First-principles data

Formula, Symmetry, Case, Theory, Remark, Energy of formation [eV per atom], experiment
Ni2In3, P-3m1, -, PBE, doubtful: it includes the strain energy of another functional's geometry, -0.15, "formation enthalpy -103.6 kJ/mol, or -0.2147 eV/atom (298.15 K, experimental value quoted from Schmid)"
chalcopyrite cadmium germanium diarsenide, -, -, PET-OMat-S (machine-learned potential), -, -0.08, "formation enthalpy -64.8 kJ/mol, or -0.168 eV/atom"
RhPt, R-3m, -, PBE, -, 0.00, -
alpha-cristobalite silicon(IV) oxide, P41212, -, r²SCAN, doubtful: it includes the strain energy of another functional's geometry, -3.05, "formation enthalpy -909 kJ/mol (α-cristobalite, 298 K)"
AlIn3Sb3N, R3m, -, LDA, -, -0.01, -
LiPt2Sn, P63/mmc, -, PBE, -, -0.48, -
PbSiAs2, R3m, "two-dimensional (2D) nanosheet, number of layers: 1", PET-OMat-S+D3(BJ) (machine-learned potential), -, 0.20, -
ordered Hf0.5Zr0.5Sn2S4Se2, Cm, -, r²SCAN+D3(BJ), -, -0.94, -
ordered Sc0.25Al0.75N, Pm-3m, -, r²SCAN, -, -1.47, -
Sn4PbS3Te2, R3m, -, PBEsol, doubtful: it includes the strain energy of another functional's geometry, -0.39, -
Pt2CoNiGa3Al3, Pm, -, r²SCAN, doubtful: it includes the strain energy of another functional's geometry, -0.63, -
ordered Al0.5Ga0.5As, P4/mmm, -, PBE+D3(BJ), doubtful: it includes the strain energy of another functional's geometry, -0.12, -
SnGe4SeTe4, R3m, -, LDA, doubtful: it includes the strain energy of another functional's geometry, -0.16, -
In3GaN3As, Pm, -, r²SCAN, -, -0.04, -
SrPtAs, P63/mmc, -, r²SCAN, -, -1.16, -
ordered Sn0.75Ge0.25SSe, -, two-dimensional (2D) nanosheet, PBE, -, -0.28, -
Co4Sb3AsS4, R3, -, PET-OMat-S+D3(BJ) (machine-learned potential), -, -0.51, -
Sb3Se8, R-3, -, PBE, doubtful: it relaxed to a cell whose proportions differ from the given one's by over 8%, -0.05, -
MnCoB4, Pmm2, -, PBEsol, -, -0.30, -
ordered GaAl0.25In0.75O3, R3, -, r²SCAN, doubtful: it includes the strain energy of another functional's geometry, -2.12, -
In3Ga3P5Sb, Pm, -, LDA, doubtful: it includes the strain energy of another functional's geometry, -0.20, -
Ag3Pt, Pm-3m, -, PET-MAD-S 1.6 (machine-learned potential), -, -0.02, -
TaNbAsP, Pc, -, PBEsol, doubtful: it includes the strain energy of another functional's geometry, -0.85, -
LiMnAs, P4/nmm, -, PBEsol, not the ground state, -0.28, -
HfTaO4, R-3m, -, PW91, doubtful: it includes the strain energy of another functional's geometry, -2.97, -
CoAl2, P2/m, -, MACE-MPA-0 (machine-learned potential), -, -0.34, -
GeBiSbTe4, R3m, -, rev-vdW-DF2, -, -0.14, -
WCoSi, Pnma, -, PBE, doubtful: it includes the strain energy of another functional's geometry, -0.36, -
ordered Zr0.5Hf0.5Ge0.5Si0.5O4, Pmmm, -, PBE, -, -2.55, -
PtPdGeSi, Pmn21, -, SevenNet-l3i5 (machine-learned potential), -, -0.57, -
TiW2, P-3m1, -, PET-MAD-S 1.6 (machine-learned potential), -, -0.14, -
SnGeS2Se2, C2/m, -, r²SCAN+D3(BJ), -, -0.34, -